First-principles data

According to PET-OMat-S (machine-learned potential), PbZn3SeSTe2 (Cm) has a shear modulus (VRH average) of 13.13 GPa, a Young's modulus (Voigt–Reuss–Hill average) of 35.13 GPa, a Poisson's ratio νH in the Hill approximation of 0.338, a longitudinal wave velocity of the polycrystalline aggregate of 3.077 km s⁻¹, a transverse acoustic velocity vT in polycrystalline form of 1.522 km s⁻¹ and a Debye temperature from elastic constants of 167.2 K.
At the EAM (force field) level, FeCoNi (P3m1) shows a shear modulus (VRH average) of 55.81 GPa, a Young's modulus (Voigt–Reuss–Hill average) of 149.6 GPa, a C11 of 274.0 GPa, a C12 of 114.7 GPa, a C13 of 82.62 GPa and a C33 of 297.9 GPa. In experiments on FeCoNi (alloy, Fm-3m), the shear modulus is 65 GPa (isotropic average from single-crystal sound velocities) and the Young's modulus is 174 GPa (isotropic average from single-crystal sound velocities).
At the SevenNet-l3i5 (machine-learned potential) level, ScAlAs₂ (P4/mmm) shows a shear modulus (VRH average) of 29.53 GPa, a Young's modulus (Voigt–Reuss–Hill average) of 79.12 GPa, a C11 of 125.6 GPa, a C12 of 60.72 GPa, a C13 of 59.93 GPa and a C33 of 127.0 GPa.
According to MACE-MPA-0 (machine-learned potential), Sr₂HfTaO₆ (C2/m) has a shear modulus (VRH average) of 48.04 GPa, a Young's modulus (Voigt–Reuss–Hill average) of 130.8 GPa, a Poisson's ratio νH in the Hill approximation of 0.361, a longitudinal wave velocity of the polycrystalline aggregate of 5.373 km s⁻¹, a transverse acoustic velocity vT in polycrystalline form of 2.502 km s⁻¹ and a Debye temperature from elastic constants of 351.0 K.
At the PBE level, In₂GaAlO₆ (P-6m2) shows a shear modulus (VRH average) of 79.70 GPa, a Young's modulus (Voigt–Reuss–Hill average) of 207.6 GPa, a C11 of 269.4 GPa, a C12 of 137.0 GPa and a C13 of 122.7 GPa.
According to MACE-MPA-0 (machine-learned potential), BaGeO₂S (P4/mmm) has a shear modulus (VRH average) of 54.11 GPa, a Young's modulus (Voigt–Reuss–Hill average) of 136.8 GPa, a C11 of 150.8 GPa, a C12 of 107.8 GPa, a C13 of 45.38 GPa and a C33 of 175.3 GPa.
According to PET-OMat-S (machine-learned potential), cubic lithium bismuthide has a shear modulus (VRH average) of 19.55 GPa, a Young's modulus (Voigt–Reuss–Hill average) of 47.35 GPa, a C11 of 36.43 GPa, a C12 of 22.71 GPa, a C44 of 38.10 GPa and a Poisson's ratio νH in the Hill approximation of 0.211.
At the MACE-MPA-0 (machine-learned potential) level, CdZn3O4 (P-4m2) shows a shear modulus (VRH average) of 32.33 GPa, a Young's modulus (Voigt–Reuss–Hill average) of 88.67 GPa, a C11 of 176.4 GPa, a C12 of 63.82 GPa, a C13 of 103.2 GPa and a C33 of 139.5 GPa.
At the r2SCAN+rVV10 level, Sr2ZrGeO6 (Amm2) (remark: doubtful: the cell is unstable against strain in DFT) shows a shear modulus (VRH average) of 72.68 GPa, a Young's modulus (Voigt–Reuss–Hill average) of 183.1 GPa, a Poisson's ratio νH in the Hill approximation of 0.259, a longitudinal wave velocity of the polycrystalline aggregate of 6.291 km s⁻¹, a transverse acoustic velocity vT in polycrystalline form of 3.586 km s⁻¹ and a Debye temperature from elastic constants of 507.5 K.
According to PET-OMAD-S (machine-learned potential), cubic mercury(II) fluoride (keeping the CdF₂ lattice) has a shear modulus (VRH average) of 17.90 GPa, a Young's modulus (Voigt–Reuss–Hill average) of 51.78 GPa, a C11 of 201.7 GPa, a C12 of 142.2 GPa, a C44 of 12.57 GPa and a Poisson's ratio νH in the Hill approximation of 0.447.
At the PBE level, TaMo3C4 (Pm-3m) shows a shear modulus (VRH average) of 178.8 GPa, a Young's modulus (Voigt–Reuss–Hill average) of 454.2 GPa, a C12 of 158.2 GPa and a C44 of 139.4 GPa.
According to MACE-MPA-0 (machine-learned potential), ScVIr₆B (F-43m) has a shear modulus (VRH average) of 137.8 GPa, a Young's modulus (Voigt–Reuss–Hill average) of 357.3 GPa, a C11 of 479.6 GPa, a C12 of 197.8 GPa and a C44 of 135.8 GPa.
At the PBEsol level, cubic lead hafnate (Pm-3m) shows a shear modulus (VRH average) of 96.94 GPa, a Young's modulus (Voigt–Reuss–Hill average) of 247.8 GPa, a C11 of 365.6 GPa, a C12 of 96.03 GPa and a C44 of 77.55 GPa.
According to SevenNet-0 (machine-learned potential), magnesium metatitanate (R-3c) has a shear modulus (VRH average) of 87.71 GPa, a Young's modulus (Voigt–Reuss–Hill average) of 228.1 GPa, a C11 of 354.3 GPa, a C12 of 176.0 GPa, a C13 of 112.8 GPa and a C33 of 249.4 GPa.
According to MACE-MPA-0+D3(BJ) (machine-learned potential), LaYAl2O6 (Imm2) has a shear modulus (VRH average) of 113.2 GPa, a Young's modulus (Voigt–Reuss–Hill average) of 284.2 GPa, a Poisson's ratio νH in the Hill approximation of 0.255, a longitudinal wave velocity of the polycrystalline aggregate of 7.635 km s⁻¹, a transverse acoustic velocity vT in polycrystalline form of 4.378 km s⁻¹ and a Debye temperature from elastic constants of 658.7 K.
At the PET-OMat-S (machine-learned potential) level, HfZrMo₂O₈ (Pmmm) shows a shear modulus (VRH average) of 133.9 GPa and a Young's modulus (Voigt–Reuss–Hill average) of 341.0 GPa.
At the MACE-MPA-0 (machine-learned potential) level, LuScTa2O8 (C2) shows a shear modulus (VRH average) of 63.37 GPa and a Young's modulus (Voigt–Reuss–Hill average) of 168.1 GPa.
At the MACE-MPA-0 (machine-learned potential) level, TaRuCo₂ (P4/mmm) shows a shear modulus (VRH average) of 111.1 GPa, a Young's modulus (Voigt–Reuss–Hill average) of 290.4 GPa, a C11 of 374.8 GPa, a C12 of 234.7 GPa, a C13 of 192.2 GPa and a C33 of 301.4 GPa.
At the r2SCAN+D3(BJ) level, dibarium silicide (Fm-3m) shows a shear modulus (VRH average) of 12.06 GPa, a Young's modulus (Voigt–Reuss–Hill average) of 30.87 GPa, a C11 of 51.97 GPa, a C12 of 9.14 GPa and a C44 of 8.04 GPa.
According to PET-OMAD-S (machine-learned potential), ZrTa₃Nb₄N₈ (P3m1) has a shear modulus (VRH average) of 166.1 GPa, a Young's modulus (Voigt–Reuss–Hill average) of 418.8 GPa, a C11 of 500.1 GPa, a C12 of 190.2 GPa, a C13 of 182.5 GPa and a C33 of 513.0 GPa.
At the PBE level, PbSrSn₂O₆ (Pmm2) shows a shear modulus (VRH average) of 70.57 GPa, a Young's modulus (Voigt–Reuss–Hill average) of 177.9 GPa, a Poisson's ratio νH in the Hill approximation of 0.261, a longitudinal wave velocity of the polycrystalline aggregate of 5.430 km s⁻¹ and a transverse acoustic velocity vT in polycrystalline form of 3.089 km s⁻¹.
At the PET-OMAD-S (machine-learned potential) level, Ru₂IrAg (Pmm2) shows a shear modulus (VRH average) of 96.10 GPa, a Young's modulus (Voigt–Reuss–Hill average) of 256.6 GPa, a Poisson's ratio νH in the Hill approximation of 0.335, a longitudinal wave velocity of the polycrystalline aggregate of 5.148 km s⁻¹, a transverse acoustic velocity vT in polycrystalline form of 2.563 km s⁻¹ and a Debye temperature from elastic constants of 353.1 K.
According to PET-OMat-S (machine-learned potential), Hg₂Zn₃S₂Se₃ (R3m) has a shear modulus (VRH average) of 21.63 GPa, a Young's modulus (Voigt–Reuss–Hill average) of 57.05 GPa, a Poisson's ratio νH in the Hill approximation of 0.319, a longitudinal wave velocity of the polycrystalline aggregate of 3.686 km s⁻¹, a transverse acoustic velocity vT in polycrystalline form of 1.900 km s⁻¹ and a Debye temperature from elastic constants of 216.9 K.
At the GFN1-xTB (tight binding) level, SnSi₂Ge₃ (Cc) shows a shear modulus (VRH average) of 34.02 GPa, a Young's modulus (Voigt–Reuss–Hill average) of 88.71 GPa, a maximum zone-centre vibrational frequency of the computational cell of 350.0 1/cm and a relative energy vs. Imm2 ordering of -2.746 meV per atom.